First-principles data

HSE06 predicts that intermetallic RhCo$_{5}$ in P4/mmm, #123 (on the lattice of RhCu5) has a magnetic moment of 1.77 μ_B/atom.
r2SCAN+rVV10 predicts that intermetallic HfCo$_{2}$In in Fm$\bar{3}$m, #225 has a magnetic moment of 0.29 μ_B/atom.
PBEsol gives Fe2CoGe in P4/mmm (-1% biaxial strain in the (100) plane) a magnetic moment of 1.27 μ_B/atom. As measured, unstrained Fe2CoGe (F-43m) has a saturation moment per atom of 1.35 μB (polycrystal, 5 K, SQUID magnetometry at 5 T).
HSE12s gives TiAs in P-6m2 (-2% biaxial strain in the (0001) plane) a magnetic moment of 0.46 μ_B/atom.
SCAN+rVV10 predicts that europium nickel germanide (EuNiGe$_{3}$) in I4mm, #107 has a magnetic moment of 1.36 μ_B/atom. Measurements on it find a saturation moment per atom of 1.4 μB (BaNiSn3-type tetragonal, single crystal, in a saturating field, 1.8 K, single-crystal magnetisation).
WC gives intermetallic Co$_{4}$CuAgAl$_{2}$ in Cmmm, #65 a magnetic moment of 0.53 μ_B/atom.
N12 gives Cu4MnSe4 in I-42m (at 8 GPa) a magnetic moment of 0.33 μ_B/atom.
PBEsol+SOC predicts that intermetallic FeCoNiPt in Pmmm, #47 has a magnetic moment of 1.37 μ_B/atom. Experimentally, FeCoNiPt (alloy, Fm-3m) has a saturation moment per atom of 1.452 μB (50 K, isothermal magnetization).
TPSS predicts that intermetallic ZrIrCoAl in F$\bar{4}$3m, #216 has a magnetic moment of 0.25 μ_B/atom.
PBEsol gives CrS in P63/mmc (on the lattice of CrSe) a magnetic moment of 1.80 μ_B/atom.
PBEsol gives manganese diboride (MnB$_{2}$) in P6$_{3}$/mmc, #194 (on the lattice of WB2) a magnetic moment of 0.63 μ_B/atom. Measurements on unstrained MnB2 (AlB2 type, P6/mmm) find a saturation moment per atom of 0.0633 μB.
PBEsol predicts that zirconium tungsten cobalt silicide (ZrWCoSi$_{2}$) in I$\bar{4}$m2, #119 (+3% biaxial strain in the (110) plane, other dimensions held) has a magnetic moment of 0.27 μ_B/atom.
HSE06 gives intermetallic TiAg$_{5}$ in P4/mmm, #123 (on the lattice of ZrAg5) a magnetic moment of 0.24 μ_B/atom.
AM05 predicts that manganese silicide (Mn$_{5}$Si) in Cmmm, #65 (at 2 GPa) has a magnetic moment of 0.52 μ_B/atom.
mBEEF predicts that intermetallic FeCo$_{5}$ in P$\bar{6}$2m, #189 has a magnetic moment of 1.90 μ_B/atom.
MS1 predicts that intermetallic MnFe$_{2}$Ni$_{3}$ in P4/mmm, #123 has a magnetic moment of 2.01 μ_B/atom.